First-principles data

## trigonal AlAs2In2N in #164
r²SCAN results
average volume per atom: 18 Å3/atom

## monoclinic La4O7Pd in #12, under uniaxial strain of +0.5% in the [001] direction
PET-OMAD-S (machine-learned potential) results
average volume per atom: 15 Å3/atom
measured: unstrained La4O7Pd (C2/m): volume 15.51 Å³/atom (diffraction)

## Ba2AuO2I in R-3m
GGA-PBEsol results
average volume per atom: 28 Å3/atom

## trigonal Ga2Pt2Zn in #164
HISS+SOC results
density of states within about 0.2 eV of the Fermi energy: 0.236 states/eV per atom

## monoclinic BIn2N6Sc3 in #6
GGA-PBEsol results
remark: doubtful
reciprocal of the direction-averaged inverse hole effective mass: 0.709 m_0

## triclinic Ag3BrCl2Te6 in #1, P = 3 GPa
HSE results
average volume per atom: 27 Å3/atom

## cubic O2V in #225, lattice fixed to that of WO2
PET-OMat-S (machine-learned potential) results
polycrystalline longitudinal sound velocity: 6.663 km s⁻¹
transverse elastic wave velocity in the polycrystal: 3.647 km s⁻¹
Debye temperature (elastic): 549.3 K
measured: unstrained O2V (phase not stated): Debye temperature 700 K (powder, calorimetric, insulating phase, evaluated at 150 K)

## rhombohedral AlBiCl6 in #148
HSE results
computed minimum direct band gap: 4.440 eV
Voigt–Reuss–Hill shear modulus: 18.99 GPa
Young's modulus E in the Hill approximation: 45.60 GPa
c11: 45.65 GPa
c12: 4.09 GPa
c13: 19.86 GPa

## monoclinic CaNb2S6 in #12
N12-SX results
computed minimum direct band gap: 1.991 eV

## orthorhombic Al4As4GaSb in #44
HSE results
unit-cell parameter a: 4.083 Å
unit-cell edge length b: 4.083 Å
unit-cell edge length c: 28.81 Å
mass density: 4.143 g cm⁻³
mean nearest-neighbour distance: 2.485 Å
smallest first-neighbour distance of arsenic: 2.469 Å

## C14H12Cl6Si2 in P-1, +1% biaxial strain in the (001) plane
r²SCAN+D3(BJ) results
remark: doubtful
conduction-band effective mass: 2.39 m_0

## Ta7Co in Im-3m, on the lattice of V7Co
r²SCAN-L results
magnetization M: 0.0 Bohr magnetons per atom

## Cs2LiAlH6 in Fm-3m
GGA-PBEsol results
n(193 nm): 1.367
k at 193 nm: 1.139
static refractive index n(0) averaged over directions: 2.037
double refraction (ne − no): 0.000

## monoclinic Cs2K2PSb3Zn4 in #8, under uniaxial strain of +0.8% in the [001] direction
HSE results
longest Cs–X distance (X = first-shell neighbor): 4.554 Å
average strain perpendicular to the loading direction: -0.151 %

## La2SnI2 in R-3m
LDA+SOC results
remark: doubtful: it includes the strain energy of another functional's geometry
heat of formation: -1.4 eV/atom

## tetragonal Na3Se4Ta in #121
DFT-LDA results
bulk modulus K: 24 GPa

## monoclinic ClCoTe in #12
r²SCAN+rVV10 results
remark: doubtful
conduction-band effective mass: 0.72 m_0

## orthorhombic SiTe in #36, Cmc21 symmetry before relaxation
HSE results
computed bandgap: 1.0 eV
measured: SiTe (amorphous): optical gap 1.24 eV (mobility edge to mobility edge transition, pump-probe reflectivity)

## monoclinic Ag2MgMnO4 in #10, biaxially strained by -2.25% in the (001) plane
N12 results
magnetization M: 0.4 Bohr magnetons per atom

## rhombohedral MoN4Ti3 in #166
r²SCAN results
average volume per atom: 10 Å3/atom

## orthorhombic O3PbZr in #38
HSE results
conduction-band effective mass: 0.35 m_0

## monoclinic Cu2FrLiNa2P2 in #12, P = 2 GPa
GGA-PBEsol results
longest P–X distance (X = first-shell neighbor): 2.426 Å
ΔV/V0: -10.81 %

## Y2Pt6B in Fm-3m
HSE results
min. optical phonon freq. at Γ (imag. as negative): 73.63 cm^-1

## C4H4TlI3N2 in P-1, at 4 GPa
r²SCAN+D3(BJ) results
remark: doubtful
reciprocal of the direction-averaged inverse hole effective mass: 2.535 m_0